With DFT (r2SCAN), we obtain for Pd₂NiW₃Ti₆ (Immm) a calculated energy gap of 0.00 eV.
Calculations on TaMg₂N₃ (C2/c) with optB88-vdW yield an electron effective mass of 0.63 m_e.
With rVV10, we obtain for NbTaSnSe6 (P3m1) a bulk elastic modulus of 40 GPa.
With optB88-vdW, we obtain for Al₃Hg₃S₃I₂Br (P31m) a vL (polycrystal) of 2.618 km/s, a S-wave velocity of the polycrystalline material of 1.451 km/s and a Debye characteristic temperature from elastic data of 155.8 K.
With SOGGA11, we obtain for Al₄InN₂Sb₃ (R3m) (remark: doubtful) a mean density of states in a window of roughly ±0.2 eV centred on EF of 0.306 states/eV per atom.
Calculations on YSc2In3N6 (P-3m1) with RS-DDH yield a calculated energy gap of 1.56 eV.
Calculations on HfMgN₂ (I-42d) with DFT-PBEsol yield a static relative permittivity of 10.0.
With DFT-PBEsol, we obtain for In₂ZnLaMg (I-4m2) an elastic stiffness coefficient c33 of 95.41 GPa, an elastic stiffness coefficient c44 of 38.67 GPa, an orientationally averaged unscreened plasma frequency of 3.599 eV, a Drude ħω_p (ab-plane component) of 3.947 eV, an unscreened plasma frequency along c of 2.773 eV and a ρ × λ (directional average) of 25.65 10⁻¹⁶ Ω m².
Calculations on bct Si (I4/mmm) (at 2 GPa) with hybrid DFT (HSE06) yield an a-axis length of 6.593 Å, a c-axis lattice parameter of 3.815 Å, a D_calc of 2.250 g/cm^3, an average nearest-neighbor distance ⟨dNN⟩ of 2.323 Å, a min. Si–1NN distance of 2.323 Å and a largest Si–ligand distance in the first coordination shell of 2.359 Å. Experiment gives Si (amorphous) at ambient pressure a density of 2.3 g/cm³ (298 K).
Calculations on AlAgS₂ (P-4m2) with r2SCAN+D3(BJ)-ATM (remark: without LO-TO splitting) yield a maximum zone-center phonon frequency (no LO-TO splitting) of 474 cm⁻¹.
Calculations on 2H-MoTe₂ (P6₃/mmc) with r2SCAN+rVV10 yield a calculated minimum vertical band gap of 1.081 eV. Experimentally, MoTe2 (P63/mmc) has a smallest direct gap of 1.03 eV (room-temperature photoluminescence).
Calculations on RbKSe5 (Cm) with DFT (r2SCAN) yield a lowest zone-center optical phonon frequency (negative if imaginary) of 47.50 cm⁻¹, a mean clamped-ion dielectric constant of 7.636 and a directionally averaged long-wavelength refractive index of 2.763.